Experiment gives ZrO2 (Fm-3m) a volume of 10.99 Å³/atom (diffraction). Within SCAN, c-ZrO2 is found to have a volume of 10.9 A^3/atom.